First-principles data

Formula  Space group  Functional  Cell volume per atom [Å³/atom]  experimental value
tetrafluoromethane  Cmc21  rev-vdW-DF2  12.8  CF4 (C2/c): volume = 13.28 Å³/atom (diffraction)